Computed values

When WN [P6₃mc, no. 186] (+1% strain applied along the [0001] axis) is calculated with DFT-LDA, the density of electronic states g(E) within roughly 0.4 eV on either side of the Fermi level is 0.404 states/eV per atom. We ran PBE0@PBE on SnHfO₃ [Pm3̄m, no. 221] (under 12 GPa) and found that its computed bandgap is 3.31 eV. We ran DFT-LDA on rock-salt SnTe and found that its volume is 30.1 Å³ per atom. In the lab, it shows a volume of 31.11 Å³/atom (diffraction). We ran DFT-LDA on Cs₂TlFeF₆ [Fm3̄m, no. 225] and found that its largest local magnetic moment (spin contribution) is 4.068 μ_B.